Calculated properties

Ga3Al2As5 [Cm]
functional: GW (G0W0 from PBEsol)
theoretical width of the largest electronic gap close to EF: 1.706 eV
theoretical E_gap (HOMO-LUMO): 1.706 eV
expt.: Al0.40Ga0.60As (alloy, F-43m): band gap = 1.92 eV (film, 296 K, band-edge photoluminescence peak energy, composition by AES)

Cs2Al2As2O9 [P-1], Ge_As center, 1 out of 4
functional: r²SCAN+rVV10
theoretical width of the largest electronic gap close to EF: 2.878 eV
theoretical E_gap (HOMO-LUMO): 1.700 eV

M-YTaO4, As_O center (3-fold site), 1 out of 16
functional: rev-vdW-DF2
remark: doubtful
theoretical width of the largest electronic gap close to EF: 1.081 eV
expt.: undoped YTaO4 (C2/c): band gap = 5.0 eV (transmittance)

Ga3AlPSb3 [Amm2], Se_Sb center (next to 4 Ga), 1 out of 12
functional: TASK
theoretical width of the largest electronic gap close to EF: 0.605 eV
theoretical E_gap (HOMO-LUMO): 0.000 eV

AlN [F-43m], Co substituting for Al, 6.25% Co
functional: PBEsol
remark: doubtful
theoretical width of the largest electronic gap close to EF: 1.086 eV
expt.: undoped AlN (zinc blende, F-43m): band gap = 5.34 eV (indirect)

pyrite PtN2, Mo_Pt center, 1 out of 16
functional: TASK
remark: doubtful: the moment doesn't fit the electron count, so bands are partly filled on this k-mesh
theoretical width of the largest electronic gap close to EF: 0.697 eV
theoretical E_gap (HOMO-LUMO): 0.000 eV

ordered GaAs0.875Sb0.125 [Pm], Zn_Ga center (site 3 of 8), 1 out of 16
functional: HSE06
theoretical width of the largest electronic gap close to EF: 0.736 eV
theoretical E_gap (HOMO-LUMO): 0.000 eV

Mg6CdZnO8 [Cmmm], Ca_Mg center (site 2 of 2), 1 out of 12
functional: HSE06
theoretical width of the largest electronic gap close to EF: 3.539 eV
theoretical E_gap (HOMO-LUMO): 3.539 eV

CsScCdCl6 [P312]
functional: HISS
theoretical width of the largest electronic gap close to EF: 5.932 eV
theoretical E_gap (HOMO-LUMO): 5.932 eV

ilmenite-type MgGeO3, Mo_Mg center, 1 out of 8
functional: HSE06
theoretical width of the largest electronic gap close to EF: 3.957 eV
theoretical E_gap (HOMO-LUMO): 0.198 eV
net magnetic moment of the simulation cell (spin only): 2 μ_B
maximum local spin moment: 1.673 μ_B
expt.: undoped MgGeO3 (Pbca): optical gap = 5.68 eV (polycrystal, 295 K, diffuse reflectance)

GeS2 [P4_2/nmc]
functional: DSH
theoretical width of the largest electronic gap close to EF: 2.844 eV
theoretical E_gap (HOMO-LUMO): 2.844 eV
expt.: GeS2 (amorphous): optical gap = 3.07 eV

anatase TiO2
functional: HISS
theoretical width of the largest electronic gap close to EF: 4.477 eV
theoretical E_gap (HOMO-LUMO): 4.477 eV
expt.: band gap = 3.2 eV (anatase)